Calculated properties

Task: estimate the DFT-r2SCAN result for Yb₂AmTaO₆ [P2₁/c, monoclinic].
Answer: ΔEf -3.28 eV per atom

Task: estimate the r2SCAN+rVV10 result for Ce₂AgBr₈ [C2/m, monoclinic].
Answer: ΔEf -1.66 eV per atom

Task: estimate the r2SCAN+U+rVV10 result for GeV₂I₆ [C2/m, monoclinic].
Answer: ΔEf -0.61 eV per atom

Task: estimate the r2SCAN+rVV10 result for Rb₂KPuBr₆ [P2₁/c, monoclinic].
Answer: ΔEf -1.99 eV per atom

Task: estimate the DFT-r2SCAN result for SmAg₂In [Fm3̄m, cubic].
Answer: ΔEf -0.43 eV per atom

Q: What does DFT-r2SCAN give for CuTiTeO₆ [C2/c, monoclinic]?
A: The ΔEf is -1.66 eV per atom.

Q: What does DFT-r2SCAN give for Ta₃V₂W₄ [P3̄m1, trigonal]?
A: The ΔEf is -0.03 eV per atom.

Q: What does DFT-r2SCAN give for Mn₃Ge [Pm3̄n, cubic]?
A: The ΔEf is -0.08 eV per atom.

Q: What does r2SCAN+rVV10 give for C₆H₈NNaO₅ [Ima2, orthorhombic]?
A: The ΔEf is -0.56 eV per atom.

Task: estimate the DFT-r2SCAN result for BiB₃S₆ [P1, triclinic].
Answer: ΔEf -0.39 eV per atom

Q: What does DFT-r2SCAN give for Hf2RhAl3 [R-3m]?
A: The ΔEf is -0.74 eV per atom.

Q: What does r2SCAN+U+rVV10 give for V2O3(OH)2 [C2/m]?
A: The ΔEf is -1.97 eV per atom.

Task: estimate the r2SCAN+rVV10 result for La₂SiTe [R3̄m, rhombohedral].
Answer: ΔEf -1.36 eV per atom

Q: What does DFT-r2SCAN give for CaPt4Bi [F-43m]?
A: The ΔEf is -0.56 eV per atom.

Q: What does DFT-r2SCAN give for Ca₃Mg₇Ag₂ [R3̄m, rhombohedral]?
A: The ΔEf is -0.14 eV per atom.

Q: What does r2SCAN+rVV10 give for potassium disulfide [P6̄2m, hexagonal]?
A: The ΔEf is -1.12 eV per atom.
In experiments on it, the formation enthalpy is -432 kJ/mol (powder, 298.15 K, National Bureau of Standards selected value from evaluated thermochemical measurements).

Task: estimate the r2SCAN+rVV10 result for Ba₃Nb₂S₉ [P2₁/c, monoclinic].
Answer: ΔEf -1.68 eV per atom

Task: estimate the DFT-r2SCAN result for Mg₆NiIn₃ [Pnnm, orthorhombic].
Answer: ΔEf -0.05 eV per atom

Task: estimate the r2SCAN+rVV10 result for Ba₃V₄S₁₃ [C2/c, monoclinic].
Answer: ΔEf -1.33 eV per atom

Q: What does DFT-r2SCAN give for Ni₇InP₂ [I4/mmm, tetragonal]?
A: The ΔEf is -0.39 eV per atom.

Q: What does r2SCAN+rVV10 give for K₂AgPbBr₅ [Cmc2₁, orthorhombic]?
A: The ΔEf is -1.33 eV per atom.

Task: estimate the DFT-r2SCAN result for Mo₃RhB₃ [Cmcm, orthorhombic].
Answer: ΔEf -0.45 eV per atom

Task: estimate the DFT-r2SCAN result for LaRh2Ga3 [P6/mmm].
Answer: ΔEf -0.76 eV per atom

Q: What does r2SCAN+rVV10 give for ordered TlI₀.₇₅Br₀.₂₅ [P2/c, monoclinic]?
A: The ΔEf is -0.75 eV per atom.